{"formula": "Ag1 Ga1 Ir1 Zn1", "sg": "F4̄3m, #216", "case": "fixed IrRhZnGa cell", "xc": "PET-OMat-S (machine-learned potential)", "Hill shear modulus [GPa]": 42.07, "Young's modulus E in the Hill approximation [GPa]": 118.5, "second-order elastic constant C11 [GPa]": 229.2, "second-order elastic constant C12 [GPa]": 210.0, "second-order elastic constant C44 [GPa]": 99.01, "Voigt-Reuss-Hill Poisson ratio ν_VRH": 0.409}
{"formula": "Ba1 Cr1 S2", "sg": "P4/nmm, #129", "case": "FM configuration", "xc": "mBEEF", "net magnetic moment μ [μ_B/atom]": 1.00}
{"formula": "Ag2 B1 In1 S4", "sg": "I4̄, #82", "xc": "r²SCAN", "volume per atom [Å3/atom]": 20.2}
{"formula": "Cd1 O4 V2", "sg": "Cmcm, #63", "xc": "optPBE-vdW", "remark": "not the ground state", "theoretical band gap [eV]": 0.00}
{"formula": "Pd2CuIn", "sg": "P4/mmm", "xc": "HSE06", "volume per atom [Å3/atom]": 15.4}
{"formula": "Cd5 S7 Sn2", "sg": "C2/m, #12", "case": "at p = 2 GPa", "xc": "PBEsol", "reflectivity R(λ = 589 nm) [%]": 45.27, "real refractive index (589 nm)": 3.542, "k (589 nm)": 2.293, "real refractive index (193 nm)": 1.273, "k (193 nm)": 2.001}
{"formula": "iron oxychloride", "sg": "P2/c, #13", "lab value": "FeOCl (Pmmn): volume 16.47 Å³/atom (diffraction)", "xc": "LDA+U", "volume per atom [Å3/atom]": 15.4}
{"formula": "SnBiTe3", "sg": "P21/m", "xc": "r²SCAN", "mass density [g/cm³]": 6.633, "average nearest-neighbor distance ⟨dNN⟩ [Å]": 3.038, "unit-cell edge length a [Å]": 7.457, "length of lattice vector b [Å]": 4.307, "length of lattice vector c [Å]": 11.28, "conventional unit cell angle β [deg]": 100.8}
{"formula": "cadmium oxide", "sg": "P3₂21, #154", "case": "fixed HgO cell", "lab value": "unstrained CdO (phase not stated): optical gap 2.1 eV (table mostly from optical gaps)", "xc": "HSE06", "remark": "doubtful: a control may not isolate what it is meant to, or may not be quite as described", "theoretical band gap [eV]": 0.32}
{"formula": "B4 Cr1 Cu1 Nb4", "sg": "P4/m, #83", "xc": "r²SCAN", "volume per atom [Å3/atom]": 11.4}
{"formula": "half-Heusler ScNiSb", "xc": "PET-OMat-S (machine-learned potential)", "volume per atom [Å3/atom]": 18.9}
{"formula": "Hf3 Sn2 Ta1", "sg": "P3̄m1, #164", "xc": "HSE06", "theoretical band gap [eV]": 0.00}